DFT results

Bi₂OSF₂ (#26) / vdW-DF3-opt2 / computed energy band gap: 2.38 eV
TaNb₂C₂(11-20) surface (#166), 9.4 Å film / HSEsol+SOC / computed energy band gap: 0.00 eV
Co2Cu5 (R-3m), (11-20) surface, 3.7 Å film / DFT-r2SCAN / computed energy band gap: 0.00 eV
HfZrTi₆Mn₄ (#139) / DFT-HSE06 / computed energy band gap: 0.00 eV
Cs₂SiF₆ (#225) / PBE0@PBE / computed energy band gap: 10.24 eV
Ti₃Ni₂Al (#123) / DFT-HSE06 / computed energy band gap: 0.00 eV
NbMo₂C₃ (#190) / DFT-r2SCAN / computed energy band gap: 0.00 eV
Mg₃Sc₂Co₂ (#10) / r2SCAN+rVV10 / computed energy band gap: 0.00 eV
ZrSnPtSe₆ (#8) / DFT-HSE06 / computed energy band gap: 1.31 eV
Au4In3SbO8 (R-3m) / DFT-HSE06 / computed energy band gap: 2.30 eV
BeTlBr3 (C2/m) / GAM / computed energy band gap: 3.57 eV
Ga₃AlN₂P₂(11-20) surface (#160), 5.3 Å film / DFT-PBEsol / computed energy band gap: 0.66 eV
V5Se2S2 (C2/m) / DFT-HSE06 / computed energy band gap: 0.00 eV
Ba5S4Te (I4/m) / TASK / computed energy band gap: 3.28 eV
CdZn₂S₂Se(10-10) surface (#186), 10.3 Å film / DFT-HSE06 / computed energy band gap: 2.65 eV
Na₂PtS₂(010) surface (#71), 9.9 Å film / mTASK / computed energy band gap: 0.48 eV
La₆Al₇(10-11) surface (#166), 9.9 Å film / DFT-PBEsol / computed energy band gap: 0.00 eV
SrNiTeO₆(11-20) surface (#149), 7.5 Å film / DFT-HSE06 (remark: doubtful: the cells may be in different spin or electronic states, so their differences needn't come from the stated change) / computed energy band gap: 2.02 eV
Ti₂Ni₃Cu₃ (#155) / HISS / computed energy band gap: 0.00 eV
AcHO₂ (#11) / TASK / computed energy band gap: 5.46 eV
TiSn₂S₆ (#162) / DFT-HSE06 / computed energy band gap: 0.93 eV
Nb₂Se(100) surface (#12), 13.9 Å film / DFT-HSE06 / computed energy band gap: 0.00 eV
PbSnS₂(010) surface (#59), 8.8 Å film / DFT-HSE06 / computed energy band gap: 0.91 eV; vs experiment: bulk PbSnS2 (Pnma): optical gap = 1.05 eV
LiScF4 (I41/a), (001) surface, 10.0 Å film / DFT-PBEsol / computed energy band gap: 6.16 eV
ScIrO₄(001) surface (#14), 10.5 Å film / DFT-HSE06 (remark: doubtful) / computed energy band gap: 0.23 eV
Co₃Ga₂Al₂(0001) surface (#166), 19.2 Å film / PBEsol+DMFT / computed energy band gap: 0.00 eV
Cu2Bi2O2SSe (P4mm), sheet, 1 layer / PBEsol+D3(BJ) / computed energy band gap: 0.00 eV; vs experiment: bulk BiCuOS0.5Se0.5 (alloy, P4/nmm): band gap = 0.89 eV (infrared diffuse reflectance)
Ra₂GeO₄(001) surface (#139), 6.7 Å film / HSE12s / computed energy band gap: 3.00 eV
CoPt3 (Pmmm), (110) surface, 6.6 Å film / DFT-r2SCAN / computed energy band gap: 0.00 eV
CaHfO₃(11-20) surface (#148), 8.3 Å film / HISS / computed energy band gap: 6.03 eV
Hf₄SiP(101) surface (#124), 4.0 Å film / r2SCAN+SOC / computed energy band gap: 0.00 eV
LiLuTe₂ (#166) / DFT-HSE06 / computed energy band gap: 1.70 eV